DFT results

At the r2SCAN+D3(BJ)-ATM level, NaLi2Se8S [Imm2] shows a cell volume per atom of 23.4 A^3/atom.
According to DFT (r2SCAN), tetragonal WSn [I4/mmm] has a cell volume per atom of 20.6 A^3/atom.
At the DFT (PBEsol) level, cubic CaPb3 [Pm-3m] shows a cell volume per atom of 28.8 A^3/atom. Experiment gives it a volume of 29.25 Å³/atom (diffraction).
According to MACE-MPA-0 (machine-learned potential), rhombohedral Nb2Ni3Co [R-3m] has a cell volume per atom of 13.0 A^3/atom.
According to PET-MAD-S 1.6 (machine-learned potential), Hg3Zn2STe4 [Cm] has a cell volume per atom of 30.5 A^3/atom.
At the DFT-LDA level, orthorhombic VCo [Cmmm] shows a cell volume per atom of 10.9 A^3/atom.
According to DFT (PBEsol), trigonal CuAsS [P-3m1] has a cell volume per atom of 18.8 A^3/atom. In the lab, CuAsS (Pnma) shows a volume of 19.35 Å³/atom (298 K, diffraction).
According to BLYP, rhombohedral CsLaS2 [R-3m] has a cell volume per atom of 35.0 A^3/atom.